The (111) surface of Cu2O (Pn-3m) (5.0 Å film) was studied in HSE06, where its CBM depth below vacuum equals 4.10 eV. In the lab, Cu2O (cuprite, Pn-3m) shows an electron affinity of 3.1 eV (300 K, approximate value). Within HSE06@PBE, a 2D slab of alpha-GeSe (1 layer) is found to have a CBM depth below vacuum of 3.28 eV. Experimentally, GeSe (Pnma) has an electron affinity of 4.27 eV (ionisation energy less the band gap). The (100) surface plane of Ga4AlAs5 (I-4, tetragonal) (13.5 Å film) was studied in PBEsol, where its CBM depth below vacuum equals 3.57 eV. Within LDA, the (11-20) surface plane of Cd2PI (R3m, rhombohedral) (6.5 Å film) is found to have a CBM depth below vacuum of 4.07 eV. The (010) surface of MgCd2ZnTe4 (Cm) (4.6 Å film) was studied in PW91, where its CBM depth below vacuum equals 3.16 eV. Within HSE06, the (010) surface plane of La3LuO6 (Cm, monoclinic) (5.8 Å film) (remark: doubtful: the cell's symmetry or starting geometry may have kept it from a lower structure) is found to have a CBM depth below vacuum of 1.06 eV. The (001) surface plane of orthorhombic CaCl2 (Pnnm, orthorhombic) (10.3 Å film) was studied in rSCAN, where its CBM depth below vacuum equals 1.46 eV. The (10-10) surface plane of wurtzite AlN (13.5 Å film) was studied in PBE, where its CBM depth below vacuum equals 2.95 eV. Experimentally, AlN (P63mc) has an electron affinity of 1.9 eV. A neutral Br-site vacancy in a sheet of CaBr2 (36-atom cell) was studied in HSE06 (remark: doubtful), where its CBM depth below vacuum equals 2.79 eV. A neutral Mo-site vacancy in a sheet of MoW2S6 (36-atom cell) was studied in PBE+rVV10L, where its CBM depth below vacuum equals 5.43 eV. The (110) surface of ZnTe (F-43m) (4.4 Å film) was studied in PBE+D3(BJ), where its CBM depth below vacuum equals 3.09 eV. In the lab, ZnTe (cubic, F-43m) shows an electron affinity of 3.53 eV (298 K). Within PBE+D3(BJ), the (11-20) surface plane of Mg2Hg2S3Se (R3m, rhombohedral) (4.2 Å film) is found to have a CBM depth below vacuum of 3.69 eV. Within r2SCAN, the (110) surface plane of zinc-blende ZnS (F-43m, cubic) (11.4 Å film) is found to have a CBM depth below vacuum of 3.39 eV. When the (110) surface of ZnS (F-43m) is measured, the electron affinity is 3.8 eV ((110) face, photoemission ionisation energy minus band gap). Within r2SCAN, the (111) surface plane of antifluorite Na2Te (12.3 Å film) is found to have a CBM depth below vacuum of 1.42 eV. Within PBEsol, the (11-20) surface plane of ZnGeN2 (R3m, rhombohedral) (6.4 Å film) is found to have a CBM depth below vacuum of 4.94 eV. A 2D slab of GeSb2Se2Te2 (R3m, rhombohedral) (1 layer) was studied in rev-vdW-DF2 (remark: doubtful), where its CBM depth below vacuum equals 4.12 eV. A sheet of BiSbIBr5 was studied in PBE (remark: doubtful), where its CBM depth below vacuum equals 4.34 eV. The (11-20) surface plane of CSi7 (P3m1, trigonal) (9.1 Å film) was studied in WC, where its CBM depth below vacuum equals 4.39 eV. Within r²SCAN+rVV10, the (100) surface plane of anti-Ruddlesden–Popper Ca4As2O (I4/mmm, tetragonal) (4.5 Å film) is found to have a CBM depth below vacuum of 2.08 eV. The (100) surface plane of Cd2SSe (P4/nmm, tetragonal) (4.0 Å film) was studied in r2SCAN, where its CBM depth below vacuum equals 4.17 eV. Within PW91, the (110) surface plane of zinc-blende AlAs (F-43m, cubic) (14.2 Å film) is found to have a CBM depth below vacuum of 4.46 eV. Experimentally, AlAs (F-43m) has an electron affinity of 3.5 eV (approximate value). Within LDA, a sheet of BiSb3Se2Te4 (Cm) (1 layer) is found to have a CBM depth below vacuum of 4.54 eV. The (001) surface plane of ZrTiO4 (P2/c, monoclinic) (5.1 Å film) was studied in HSE06, where its CBM depth below vacuum equals 2.67 eV. Within WC, the (010) surface plane of α-PbO2-type GeO2 (Pbcn, orthorhombic) (10.8 Å film) is found to have a CBM depth below vacuum of 6.50 eV. The (11-20) surface plane of CdHg2S3 (P3m1, trigonal) (8.5 Å film) was studied in AM05, where its CBM depth below vacuum equals 4.73 eV. The (110) surface plane of zinc-blende SiGe (F-43m, cubic) (9.8 Å film, hydrogen-capped) was studied in PBEsol, where its CBM depth below vacuum equals 3.49 eV. Within r2SCAN, the (010) surface plane of GeSi3 (Imm2, orthorhombic) (19.2 Å film, hydrogen-capped) is found to have a CBM depth below vacuum of 3.79 eV. Within PBEsol, the (10-10) surface plane of AlGaN2 (R-3m, rhombohedral) (4.3 Å film) is found to have a CBM depth below vacuum of 3.79 eV. Within LDA, the (001) surface plane of orthorhombic CaF2 (3.5 Å film) is found to have a CBM depth below vacuum of 2.00 eV. Within PBE+D3(BJ), a 2D slab of β-HfNI (2 layers) is found to have a CBM depth below vacuum of 4.01 eV. The (010) surface plane of GaAlP2 (Pmc2_1, orthorhombic) (6.7 Å film) was studied in revPBE+D3(BJ), where its CBM depth below vacuum equals 3.64 eV. Within HSE06@PBE, the (11-20) surface plane of Cd2SeTe (R3m, rhombohedral) (11.1 Å film) is found to have a CBM depth below vacuum of 3.96 eV.